Ni3InSn2 (P6/mmm) by rSCAN (remark: doubtful: it includes the strain energy of another functional's geometry) -> formation energy -0.24 eV per atom
B8HfV3 (No. 191) by TM -> volume 8.2 Å³ per atom
CaCd2Zn2Te5 (R3m), +0.75% uniaxial strain along [0001] by HSE06 hybrid DFT -> lowest optical phonon at the zone centre (negative if imaginary) 14.54 cm⁻¹
AlPt (No. 62) by HSE06 hybrid DFT -> density of states within about 0.4 eV of the Fermi level 0.246 states/eV per atom
Cd4HgSSe4 (No. 160) by TASK -> calculated smallest direct gap 1.154 eV
Al3As3GaP (No. 38), (001) biaxial strain, ε = +1.5% by DFT (PBEsol) -> calculated smallest direct gap 0.949 eV
AsNY2 (No. 123) by DFT (PBEsol) (remark: without LO-TO splitting) -> highest zone-center phonon frequency 292 cm⁻¹
Co2GdGe2 (No. 139) by MACE-MPA-0 (machine-learned potential) (remark: not the ground state) -> lowest optical phonon at the zone centre (negative if imaginary) 89.12 cm⁻¹
CaCoP2Rh (No. 119), +1.5% [110]/[001] shear strain by r²SCAN+rVV10 -> density of states within about 0.2 eV of the Fermi level 0.448 states/eV per atom, spin polarisation near the Fermi level 25.52 %, largest spin moment on one atom 1.081 μB, energy relative to the unstrained cell 0.941 meV/atom, shear stress 1.363 GPa
CdCu2O4Si (No. 12) by vdW-DF (remark: doubtful) -> hole mass (harmonic mean over directions) 2.232 m_e
ordered Zn0.5Cd0.5Se (No. 26) by DFT-LDA (remark: doubtful: it includes the strain energy of another functional's geometry) -> formation energy -0.58 eV per atom
Al5AsNP3 (No. 44) by r2SCAN meta-GGA -> lowest optical phonon at the zone centre (negative if imaginary) 89.78 cm⁻¹, mean lattice thermal conductivity at 300 K 23.06 W/(m K), mean lattice thermal conductivity at 300 K with a single isotope of each element 23.06 W/(m K)
GaPS2Se2 (No. 5), constrained to the InPS2Se2 lattice by r²SCAN+D3(BJ) -> static dielectric constant 8.4
GeTiO4 (P2/c) by PET-OMAD-S (machine-learned potential) -> bulk modulus 228 GPa
AgNi3Ru2 (No. 123) by DFT-LDA -> volume 12.1 Å³ per atom
delafossite copper(I) aluminate (No. 166), (10-10) biaxial strain, ε = +3% by r2SCAN meta-GGA -> static dielectric constant 9.6 [experimental value: unstrained CuAlO2 (R-3m): static permittivity = 5.5 (single crystal, along c, polarized infrared reflectance)]
AsLaRh (No. 109), (001) biaxial strain, ε = -2.25% by PET-OMat-S (machine-learned potential) -> volume 22.0 Å³ per atom [experimental value: unstrained AsLaRh (I41md): volume = 21.84 Å³/atom (diffraction)]
BaPtZnAl2 (I4mm) by vdW-DF-C09 -> volume 21.4 Å³ per atom
Ag2SSe3SiZn (No. 8), (100) biaxial strain, ε = -2.4% by HSE06 hybrid DFT -> longest distance from Se to its first shell of neighbours 2.664 Å, strain normal to the (100) plane 2.147 %
BiBr6K2Li (No. 146) by WC -> mean electron effective mass 0.76 electron masses
AgZnZr6 (No. 200) by r²SCAN+SOC -> volume 21.0 Å³ per atom
CrRh4 (No. 87), -0.5% strain applied along the [100] axis by PBEsol+DMFT -> largest lasting moment of a d shell in the paramagnet 1.840 μB, largest instantaneous moment of a d shell 2.755 μB, mass enhancement of the quasiparticles 2.124
AuCu3N (No. 221) by TM -> density of states within about 0.2 eV of the Fermi level 0.441 states/eV per atom
Ni2PdPt (No. 123) by HSE06 hybrid DFT -> elastic constant C13 151.7 GPa, elastic constant C33 223.9 GPa, elastic constant C44 128.3 GPa, largest spin moment on one atom 1.290 μB, Poisson's ratio (Hill average) 0.361, longitudinal speed of sound in a polycrystal 4.369 km/s